{"formula": "4H-SnSe2", "xc": "RPBE+D3", "calculated VBM–CBM gap [eV]": 0.3, "measured": "SnSe2 (phase not stated): band gap 1.0 eV (indirect, bulk)"}
{"formula": "Sr2ScTaO6", "sg": "C2/m", "xc": "DFT-PBEsol", "remark": "doubtful: it includes the strain energy of another functional's geometry", "formation energy from the elements [eV atom⁻¹]": -3.3}
{"formula": "NiPt3Si4", "sg": "Pm", "case": "-2.4% equibiaxial strain in (001)", "xc": "DFT-PBE", "atomic volume [Å³/atom]": 14}
{"formula": "BiSbSe2Te", "sg": "R3m", "xc": "HSE06@PBE", "remark": "doubtful: the gap is so narrow that the bands may be crossed or inverted", "calculated minimum vertical band gap [eV]": 0.034, "measured": "BiSbSe2Te (tetradymite solid solution, R-3m): band gap 0.3 eV (77 K, scanning tunneling spectroscopy)"}
{"formula": "ZrW2N3", "sg": "P-3m1", "case": "at the lattice parameters of ZrNb2N3", "xc": "DFT-PBEsol", "DOS within ~0.2 eV of EF [states/eV per atom]": 0.464}
{"formula": "alpha-Zr", "xc": "ADP (force field)", "compression modulus [GPa]": 99, "measured": "bulk modulus 89.2 GPa"}
{"formula": "Sn2PtSSe5", "case": "free-standing 2D crystal, biaxial strain ε∥ = +3%", "xc": "DFT-PBEsol", "remark": "doubtful", "CBM depth below vacuum [eV]": 4.8}
{"formula": "Mo4SeTe7", "sg": "P3m1", "xc": "DFT-PBE", "calculated minimum vertical band gap [eV]": 0.640}
{"formula": "Ba3Ti2SnO9", "sg": "Cmmm", "case": "applied [010]–[100] shear of +2.25%", "xc": "DFT-r2SCAN", "remark": "doubtful", "me* [m₀]": 1.53}
{"formula": "ZnHfTa2O8", "sg": "P2", "xc": "DFT (LDA)", "remark": "doubtful", "direction-averaged hole mass mh (harmonic mean) [m₀]": 3.080}
{"formula": "Li2ZnCdP2", "sg": "P-4m2", "case": "-1% axial strain in the [100] direction", "xc": "DFT-PBE", "atomic volume [Å³/atom]": 17}
{"formula": "B3N2As", "sg": "Cm", "xc": "rev-vdW-DF2", "wavenumber of the lowest-lying optical phonon at the Brillouin zone centre (negative if imaginary) [cm^-1]": 237.5}
{"formula": "CsKMoF6", "sg": "F-43m", "case": "+0.8% uniaxial strain along [111]", "xc": "PET-OMat-S (machine-learned potential)", "strain energy [meV/atom]": 0.051, "stress along the uniaxial loading direction (positive for tension) [GPa]": 0.092}
{"formula": "Rb5Cl3Br2", "sg": "Immm", "case": "biaxially strained by +1% in the (001) plane, cell otherwise fixed", "xc": "optB88-vdW", "me* [m₀]": 0.39}
{"formula": "YScGaN3", "sg": "P3m1", "case": "-1% axial strain in the [11-20] direction", "xc": "PET-MAD-S 1.6 (machine-learned potential)", "strain energy [meV/atom]": 0.612, "stress along the uniaxial loading direction (positive for tension) [GPa]": -1.820}
{"formula": "Sn", "sg": "Fm-3m", "xc": "LDA (VWN)", "calculated VBM–CBM gap [eV]": 0.0, "measured": "Sn (α (gray tin)): band gap 0.0 eV"}
{"formula": "rock-salt AgBr", "sg": "Fm-3m", "case": "-1% biaxial strain in the (111) plane", "xc": "DFT-r2SCAN", "remark": "without LO-TO splitting", "highest-frequency Γ mode without LO–TO splitting [cm^-1]": 88, "measured": "unstrained AgBr (Fm-3m): highest zone-centre phonon 79 cm⁻¹ (290 K, far-infrared reflection)"}
{"formula": "Cs2Ba3Sr3", "sg": "R3m", "case": "+2% axial strain in the [0001] direction", "xc": "DFT-PBE", "mean ε_trans [%]": -0.203}
{"formula": "HfNbCr2Mo4", "sg": "P4/mmm", "case": "+2% axial strain in the [001] direction", "xc": "DFT-r2SCAN", "strain energy [meV/atom]": 5.225, "stress along the uniaxial loading direction (positive for tension) [GPa]": 5.582}
{"formula": "BiIn2GaSe6", "sg": "R3", "case": "applied [11-20]–[0001] shear of +5.4%", "xc": "PBE0@PBE", "calculated VBM–CBM gap [eV]": 1.7}
{"formula": "Sb2Te3", "case": "free-standing 2D crystal, biaxial strain ε∥ = +2%", "xc": "PBE+D4", "CBM depth below vacuum [eV]": 4.5}
{"formula": "Ge2TeSe", "sg": "Pmc2_1", "xc": "DFT-HSE06", "calculated VBM–CBM gap [eV]": 1.0}
{"formula": "Al2Rh", "sg": "P4/mmm", "xc": "DFT-PBE", "atomic volume [Å³/atom]": 17}
{"formula": "Y2Sc2InN5", "sg": "R3m", "case": "+0.5% biaxial strain in the (0001) plane", "xc": "DFT-PBEsol", "me* [m₀]": 0.34}
{"formula": "BaNiS2", "sg": "P4/nmm", "case": "+1% axial strain in the [001] direction", "xc": "WC", "DOS within ~0.2 eV of EF [states/eV per atom]": 0.483, "strain energy [meV/atom]": 0.848, "stress along the uniaxial loading direction (positive for tension) [GPa]": 1.208}
{"formula": "low-temperature Ni3Sn2", "case": "+2% equibiaxial strain in (001)", "xc": "vdW-DF-C09", "DOS within ~0.4 eV of EF [states/eV per atom]": 0.566}
{"formula": "GaSiGe2", "sg": "P1", "case": "P1 ordering, 50% unlike pairs", "xc": "DFT-PBE", "remark": "doubtful: it includes the strain energy of another functional's geometry", "formation energy from the elements [eV atom⁻¹]": 0.2}
{"formula": "Ga8Se7S", "sg": "P3m1", "xc": "PBE+D3(BJ)", "atomic volume [Å³/atom]": 24}
{"formula": "Ba6GeN2Te", "sg": "P-6m2", "case": "-1% biaxial strain in the (0001) plane", "xc": "DFT-PBE", "ε⊥ (normal to the (0001) plane) [%]": 0.157}
{"formula": "Nb2W3", "sg": "Fmmm", "case": "+3% equibiaxial strain in (001)", "xc": "PET-MAD-S 1.6 (machine-learned potential)", "atomic volume [Å³/atom]": 17}
{"formula": "Pd5Cu2", "sg": "C2/m", "case": "+1.8% shear strain between [100] and [010]", "xc": "DFT-PBE", "DOS within ~0.2 eV of EF [states/eV per atom]": 1.253, "strain energy [meV/atom]": 1.136, "tangential stress [GPa]": 1.405}
{"formula": "Cd3In2SnO8", "sg": "Cm", "xc": "MACE-MPA-0 (machine-learned potential)", "atomic volume [Å³/atom]": 15}